| Compound | Space group | Case | observed | Method | Result |
|---|---|---|---|---|---|
| LiCrP2O7 | No. 4 | - | a = 4.787, b = 8.005, c = 6.909 Å (single crystal, 296 K, single-crystal X-ray diffraction, on the paper's own axes) | PBE+U | lattice parameter a 4.867 Å; lattice constant b 8.178 Å; unit cell dimension c 7.000 Å; lattice angle β of the conventional cell 108.4 degrees |
| ordered Sn0.5Ge0.5S1.75Se0.25 | No. 156 | at 2 GPa | - | PBE+D3(BJ) | lattice parameter a 3.539 Å; unit cell dimension c 22.28 Å; mass density 4.715 g/cm^3; average nearest-neighbor distance ⟨d_NN⟩ 2.506 Å; minimum first-shell coordination distance d_min of Sn 2.543 Å; longest Sn–neighbour distance in the first coordination sphere 2.653 Å |
| AgCu5Sb2 | No. 38 | +1% (001) biaxial strain | - | PBE | lattice parameter a 4.249 Å; lattice constant b 5.775 Å; unit cell dimension c 10.62 Å; mass density 8.525 g/cm^3; average nearest-neighbor distance ⟨d_NN⟩ 2.623 Å; minimum first-shell coordination distance d_min of Sb 2.742 Å |
| CePd2Ga2 | No. 129 | - | a = 4.425, c = 9.845 Å (polycrystal, 295 K, powder XRD) | PBEsol | lattice parameter a 4.194 Å; unit cell dimension c 10.45 Å; mass density 8.895 g/cm^3; average nearest-neighbor distance ⟨d_NN⟩ 2.623 Å; minimum first-shell coordination distance d_min of Pd 2.453 Å; longest Pd–neighbour distance in the first coordination sphere 2.526 Å |
| HfW3Mo2N6 | C2/m | - | - | PBE | lattice parameter a 14.94 Å; lattice constant b 2.897 Å; unit cell dimension c 5.787 Å; mass density 13.34 g/cm^3; average nearest-neighbor distance ⟨d_NN⟩ 2.183 Å; lattice angle β of the conventional cell 90.12 degrees |
| Ti4NbN5 | R-3m | - | - | PBEsol | lattice parameter a 2.990 Å; unit cell dimension c 36.98 Å; mass density 6.165 g/cm^3; average nearest-neighbor distance ⟨d_NN⟩ 2.111 Å |
| BaCaHfZrO6 | I-4 | - | - | r2SCAN | lattice parameter a 5.752 Å; unit cell dimension c 8.344 Å; mass density 6.533 g/cm^3; average nearest-neighbor distance ⟨d_NN⟩ 2.187 Å; minimum first-shell coordination distance d_min of Hf 2.075 Å; longest Hf–neighbour distance in the first coordination sphere 2.078 Å |
| Fe2AsCl | - | nanosheet | - | PBEsol | lattice parameter a 3.394 Å; average nearest-neighbor distance ⟨d_NN⟩ 2.404 Å; thickness excluding van der Waals radii 3.416 Å; minimum first-shell coordination distance d_min of Fe 2.400 Å; longest Fe–neighbour distance in the first coordination sphere 2.412 Å |
| Li2MnN2 | P-3m1 | -1.5% uniaxial strain along [1-100] | - | r2SCAN | lattice parameter a 2.968 Å; unit cell dimension c 5.335 Å; mass density 3.917 g/cm^3; average nearest-neighbor distance ⟨d_NN⟩ 1.929 Å; minimum first-shell coordination distance d_min of Li 1.906 Å; longest Li–neighbour distance in the first coordination sphere 1.916 Å |
| AuGaO2 | No. 99 | - | - | PBE+D3(BJ) | lattice parameter a 3.777 Å; unit cell dimension c 3.707 Å; mass density 9.377 g/cm^3; average nearest-neighbor distance ⟨d_NN⟩ 2.069 Å |
| PdNi2ZnSb4 | No. 10 | -1.5% (100) biaxial strain | - | PBE | lattice parameter a 5.391 Å; lattice constant b 4.079 Å; unit cell dimension c 7.096 Å; mass density 8.261 g/cm^3; average nearest-neighbor distance ⟨d_NN⟩ 2.631 Å; minimum first-shell coordination distance d_min of Zn 2.695 Å |
| SrPbNb2O6 | P4/mmm | -2% uniaxial strain along [001] | - | PBE | lattice parameter a 4.087 Å; unit cell dimension c 8.004 Å; mass density 7.161 g/cm^3; average nearest-neighbor distance ⟨d_NN⟩ 2.187 Å; minimum first-shell coordination distance d_min of O 1.986 Å; longest O–neighbour distance in the first coordination sphere 2.044 Å |